Calculated properties

r2SCAN gives ordered BaSe0.75Te0.25 (space group I4/mmm) (+1% uniaxial strain along [110], other dimensions held) a static dielectric constant of 13.
r2SCAN gives tungsten dinitride (WN2) (space group P-6m2) (-1.2% biaxial strain in the (10-10) plane) a static dielectric constant of 13.
r2SCAN gives post-perovskite MgGeO3 (space group Cmcm) a static dielectric constant of 20. In experiments on MgGeO3 (Pbca), the static permittivity is 6.8 (polycrystal, microwave dielectric measurement).
r2SCAN gives Mg2CdZnSe2S2 (space group Amm2) a static dielectric constant of 8.
r2SCAN gives FrBe2BO3F2 (space group R32) (-2% biaxial strain in the (0001) plane) a static dielectric constant of 5.
r2SCAN predicts that BaZnO2 (space group P3121) has a static dielectric constant of 14.
PBEsol predicts that strontium hafnate (SrHfO3) (space group Cmcm) (+3% biaxial strain in the (010) plane, other dimensions held) has a static dielectric constant of 100. Measurements on unstrained SrHfO3 (orthorhombic perovskite, Pnma) find a static permittivity of 26.2 (300 K, parallel-plate capacitance).
PBEsol predicts that LiGaSnS4 (space group I-4) has a static dielectric constant of 9.
PBEsol gives BiCuO2 (space group P6_3/mmc) (remark: doubtful) a static dielectric constant of 64.
PBEsol predicts that MgInAlO4 (space group Imma) has a static dielectric constant of 10.
PBEsol predicts that KBrCl2 (space group R-3m) (+3% shear strain between [1-100] and [0001]) has a static dielectric constant of 6.
PBEsol gives Fr2PdH6 (space group Fm-3m) (at 3 GPa) a static dielectric constant of 6.